crystal & symmetry & theory & result & experiment \\
\hline
monoclinic In$_{2}$Te$_{2}$S & Cc & HSE06 & calculated minimum vertical gap between the valence and conduction bands 1.97 eV; calculated electronic band gap E$_{g}$ with SOC included 1.79 eV & - \\
BaSr2Br5Cl & Pm & HSE06 & calculated minimum vertical gap between the valence and conduction bands 5.11 eV; volumetric mass density 4.48 g cm⁻³ & - \\
trigonal Ga$_{3}$AsTe$_{2}$Br$_{2}$ & P3m1 & HSE06 & calculated minimum vertical gap between the valence and conduction bands 1.65 eV & - \\
tetragonal ZnLiNaS$_{2}$ & I$\bar{4}$m2 & r2SCAN & calculated minimum vertical gap between the valence and conduction bands 2.74 eV & ZnLiNaS2 (alloy, P-3m1): band gap = 3.41 eV (UV-Vis transmission) \\
orthorhombic Ba$_{2}$Si & Pnma & HSE06 & calculated minimum vertical gap between the valence and conduction bands 0.28 eV & - \\
monoclinic ReAlBi$_{2}$O$_{8}$ & Pm & HSE06 & calculated minimum vertical gap between the valence and conduction bands 4.60 eV & - \\
Mg5TaO3N3 & P31m & HSE06 & calculated minimum vertical gap between the valence and conduction bands 4.80 eV; calculated electronic band gap E$_{g}$ with SOC included 3.97 eV & - \\
trigonal PbMn$_{2}$As$_{2}$ & P$\bar{3}$m1 & HSE06 & calculated minimum vertical gap between the valence and conduction bands 1.34 eV & - \\
tetragonal ScTlTe$_{2}$ & I4/mcm & HSE06 & calculated minimum vertical gap between the valence and conduction bands 1.79 eV & - \\
orthorhombic Ta$_{2}$Pb$_{2}$O$_{7}$ & Ima2 & HSE06 & calculated minimum vertical gap between the valence and conduction bands 3.68 eV; calculated electronic band gap E$_{g}$ with SOC included 3.38 eV; volumetric mass density 9.41 g cm⁻³; decomposition energy (negative if stable) 33 meV per atom & - \\
orthorhombic Ga$_{2}$MgSiN$_{4}$ & Pmn2$_{1}$ & r2SCAN & calculated minimum vertical gap between the valence and conduction bands 3.68 eV & - \\
delafossite CuLaO$_{2}$ & - & HSE06 & calculated minimum vertical gap between the valence and conduction bands 3.94 eV & - \\
orthorhombic VK$_{3}$Te$_{2}$S$_{2}$ & Fmm2 & HSE06 & calculated minimum vertical gap between the valence and conduction bands 1.56 eV & - \\
tetragonal MgKSb & P4/nmm & HSE06 & calculated minimum vertical gap between the valence and conduction bands 1.90 eV & - \\
Tl5BiO4 & C2/m & HSE06 & calculated minimum vertical gap between the valence and conduction bands 0.24 eV & - \\
rhombohedral ScKO$_{2}$ & R$\bar{3}$m & HSE06 & calculated minimum vertical gap between the valence and conduction bands 5.90 eV & - \\